At the rSCAN level, AuAg3In (space group No. 160) (under biaxial strain of -1.5% in the (0001) plane) (remark: doubtful) shows a density of states within about 0.2 eV of the Fermi level of 0.316 states/eV per atom.

According to DFT (LDA), an isolated sheet of tin diselenide (SnSe2) (ε_biax = +2.4% in plane) has an ionization energy of 6.34 eV.

At the r2SCAN+rVV10 level, ordered HfS1.5Te0.5 (space group No. 156) shows a density of states within about 0.2 eV of the Fermi level of 0.177 states/eV per atom.

According to DFT-PBEsol, ordered Hf0.5Zr0.5N (space group No. 129) (under biaxial strain of -3.6% in the (110) plane) has a lattice constant a of 3.162 Å, a lattice constant c of 17.48 Å, a density of 11.33 g/cm³, a mean distance to the nearest neighbour of 2.167 Å, a shortest distance from Zr to its first shell of neighbours of 2.178 Å and a longest distance from Zr to its first shell of neighbours of 2.293 Å.

At the DFT-PBE level, tantalum pentoxide (Ta2O5) (space group No. 65) shows a theoretical smallest direct gap of 2.836 eV. Experimentally, Ta2O5 (Amm2) has a band gap of 4.0 eV (powder, diffuse reflectance).

According to rSCAN, Pb3ZrTi2O9 (space group No. 99) has a theoretical smallest direct gap of 2.345 eV.

According to MACE-MPA-0+D3(BJ) (machine-learned potential), ordered Cd0.8Hg0.2Se (space group No. 8) has a bulk modulus of 44 GPa.

At the GLLB-SC level, Sc2InGaSe6 (space group R3) (-1% biaxial strain in the (0001) plane) shows a theoretical band gap of 1.06 eV.

According to GFN1-xTB (tight binding), ordered AlAs0.75Sb0.25 (space group No. 160) (+2% biaxial strain parallel to (0001), zero out-of-plane strain) (remark: without LO-TO splitting) has a highest zone-center phonon frequency of 380 cm-1.

According to DFT-r2SCAN, 15R-SiC (space group R3m) (+1% biaxial strain in the (0001) plane, other dimensions held) has a static dielectric constant of 10.0. Experiment gives unstrained SiC (15R, R3m) a static permittivity of 9.7 (in the basal plane).

According to PBEsol+D3(BJ), Ga2NP (space group R3m) has a density of states within about 0.2 eV of the Fermi level of 0.077 states/eV per atom.

At the r2SCAN+SOC level, PbGe7 (space group No. 156) shows a density of states within about 0.2 eV of the Fermi level of 0.119 states/eV per atom.

According to DFT-PBE, lanthanum tantalate (LaTaO4) (space group No. 65) has a volume of 15.0 Å³/atom. In experiments on LaTaO4 (Cmc21), the volume is 13.63 Å³/atom (diffraction).

At the GFN1-xTB (tight binding) level, w-boron nitride (space group No. 186) ([1-100] axis strained uniaxially by +1.2%) shows a volume of 6.0 Å³/atom. When unstrained BN (F-43m) is measured, the volume is 5.91 Å³/atom (diffraction).

At the DFT (LDA) level, galena (lead sulfide) (under biaxial strain of -1% in the (001) plane) shows a volume of 24.1 Å³/atom. In experiments on unstrained PbS (Fm-3m), the volume is 26.06 Å³/atom (250 K, diffraction).

At the DFT-r2SCAN level, an isolated sheet of ordered Ta0.75Nb0.25S2 (ε_biax = +1% in plane) shows a work function of 6.12 eV.

At the DFT-PBEsol level, LaYTi2O6 (space group No. 123) shows a volume of 11.6 Å³/atom.

According to DFT-r2SCAN, cubic Cs3Sb (space group Fm-3m) (-1% uniaxial strain along [110]) has a volume of 49.0 Å³/atom.

According to CHGNet 0.3.0 (machine-learned potential), TaNbO5 (space group No. 11) has a volume of 14.3 Å³/atom.

At the DFT-PBE level, SnAg2In (space group No. 225) (at a pressure of 12 GPa) shows a density of states within about 0.2 eV of the Fermi level of 0.430 states/eV per atom and a mean Fermi velocity of 11.35 10⁵ m/s.

According to r2SCAN+D3(BJ), spinel AgIn5S8 has a theoretical band gap of 0.48 eV. In the lab, AgIn5S8 (alloy, Fd-3m) shows a band gap of 1.9 eV (20 K, optical absorption edge).

At the DFT (LDA) level, TiPtAl2 (space group No. 225) shows a net magnetic moment of 0.48 μB/atom.

According to GW (G₀W₀@PBE), HfSnO4 (space group No. 65) ([100] axis strained uniaxially by +3%) has a theoretical band gap of 3.45 eV.

At the DFT-r2SCAN level, B2NP (space group P3m1) shows a lowest optical phonon at the zone centre (negative if imaginary) of 286.6 cm⁻¹.